At the DD-RSH-CAM level, NaRb2P (P63/mmc) shows a calculated direct band gap of 1.158 eV.

At the DFT (LDA) level, LaRb3Br6 (R-3) shows a calculated direct band gap of 4.383 eV.

At the r2SCAN+D3(BJ) level, SbSeCl (C2/m) (+2% biaxial strain in the (100) plane) shows a calculated direct band gap of 1.591 eV.

According to DD-r2SCANH, SrTe (P63/mmc) (at 3 GPa) has a calculated direct band gap of 3.291 eV. Experiment gives SrTe (Fm-3m) at ambient pressure a smallest direct gap of 3.6 eV (optical spectroscopy).

At the DFT-HSE06 level, MgPbSn2Te4 (P2/m) shows a calculated direct band gap of 0.640 eV.

At the v2-sregTM level, SrAg2GeS4 (I222) shows a calculated direct band gap of 0.868 eV.

According to B3LYP+SOC, Al2BaO4 (P6322) (+0.75% uniaxial strain along [1-100]) has a calculated direct band gap of 6.000 eV, a strain energy per atom of 0.308 meV/atom and a σ_uniaxial (tensile > 0) of 0.861 GPa. When unstrained Al2BaO4 (P63) is measured, the band gap is 5.8 eV (approximate).

At the evGW@r2SCAN level, K2GaH5 (P4/mmm) shows a calculated direct band gap of 4.356 eV.